Computed values

Measurements on TeO2 (Pbca) find an optical gap of 3.7 eV (optical absorption). When tellurite (tellurium dioxide) is calculated with DD-r2SCANH, the theoretical VBM–CBM gap is 4.10 eV.
We ran HSE06 on WNbTa6C4N4 in Fmm2 (uniaxially strained by +2% along [010], zero transverse strain) and found that its theoretical VBM–CBM gap is 0.00 eV.
We ran PBEsol on RuFe3Y2Ge4 in C222 and found that its theoretical VBM–CBM gap is 0.00 eV.
When GaZn2AgO4 in Ama2 is calculated with HSE06, the theoretical VBM–CBM gap is 1.40 eV.
When Co4WNb5 in P4/mmm (+1.5% [001] uniaxial strain) is calculated with r2SCAN+SOC, the theoretical VBM–CBM gap is 0.00 eV.
Measurements on unstrained NbS2 (P63/mmc) find a band gap of 0 eV (a metal, no gap). When niobium disulfide (NbS2) in R-3m (-2% [11-20] uniaxial strain) is calculated with SCAN+rVV10, the theoretical VBM–CBM gap is 0.00 eV.
We ran GW (G0W0@HSE06) on LiLa2AuO2Se2 in P-4m2 and found that its theoretical VBM–CBM gap is 2.57 eV.
When Mg2Al3GaO8 in R-3m is calculated with PBEsol, the theoretical VBM–CBM gap is 4.41 eV.